Simulation summary

Sc3Si5 [P-62m, hexagonal] by r²SCAN => mean atomic volume 16.7 Å³ per atom
MgCd2Hg2Te5 [Imm2, orthorhombic] by MACE-MPA-0 (machine-learned potential) => mean atomic volume 36.5 Å³ per atom
LiVTiSe4 [Cm, monoclinic] by MACE-MPA-0 (machine-learned potential) => mean atomic volume 20.5 Å³ per atom
Nb2In5 [P4/mbm, tetragonal] by GGA-PBEsol => mean atomic volume 21.1 Å³ per atom
LiAgPbMnCl6 [R3, rhombohedral] by HISS => mean atomic volume 25.4 Å³ per atom
Sr2LaSc3Sn2O12 [R3] by MACE-MPA-0 (machine-learned potential) => mean atomic volume 13.5 Å³ per atom
RhAsTe [P213, cubic] by SevenNet-0+D3(BJ) (machine-learned potential) => mean atomic volume 19.5 Å³ per atom
Ti4Mn3Ir [Pmmm, orthorhombic] by SevenNet-0 (machine-learned potential) => mean atomic volume 13.7 Å³ per atom
NiAgCu12Ge2 [Imm2, orthorhombic] by r²SCAN => mean atomic volume 12.2 Å³ per atom
HfNb5B4 [P4/m, tetragonal] by PET-OMat-S (machine-learned potential) => mean atomic volume 13.1 Å³ per atom
Mg4PtCu [I422, tetragonal] by r²SCAN+D3(BJ)-ATM => mean atomic volume 17.9 Å³ per atom
LaYMg5Cd [P4/mmm, tetragonal] by HSE => mean atomic volume 24.8 Å³ per atom
L10 CoNi by EAM (force field) => mean atomic volume 12.0 Å³ per atom
Pt2AuCu5 [I4/mmm, tetragonal] by PET-OMAD-S (machine-learned potential) => mean atomic volume 13.1 Å³ per atom
CdPbS2 [P4/mmm, tetragonal] by r²SCAN+rVV10 => mean atomic volume 23.2 Å³ per atom
Rh3Ni [Pmmm, orthorhombic] by GGA-PBEsol => mean atomic volume 12.8 Å³ per atom
Hg2NbF6 [P-31m] by r²SCAN => mean atomic volume 16.7 Å³ per atom
Pb4Si4Ge5C3 [Imm2, orthorhombic] by PET-MAD-S 1.6 (machine-learned potential) => mean atomic volume 21.4 Å³ per atom
ZrTeS4 [C2/m, monoclinic] by PET-MAD-S 1.6+D3(BJ) (machine-learned potential) => mean atomic volume 23.7 Å³ per atom
GaN (gallium nitride) [P-6m2, hexagonal] by r²SCAN+rVV10 => mean atomic volume 13.1 Å³ per atom; vs expt.: GaN (P63mc): volume = 11.52 Å³/atom (diffraction)
Ti4C [R-3m, rhombohedral] by PET-OMat-S (machine-learned potential) => mean atomic volume 15.1 Å³ per atom
scheelite-type calcium molybdate [I41/a, tetragonal] by PET-OMat-S (machine-learned potential) => mean atomic volume 13.4 Å³ per atom; vs expt.: volume = 12.99 Å³/atom (298 K, diffraction)
Sc4Ru3Si [P4/mmm, tetragonal] by SevenNet-l3i5 (machine-learned potential) => mean atomic volume 16.8 Å³ per atom
H4NBr phase III by vdW-DF2 => mean atomic volume 11.8 Å³ per atom; vs expt.: volume = 11.70 Å³/atom (diffraction)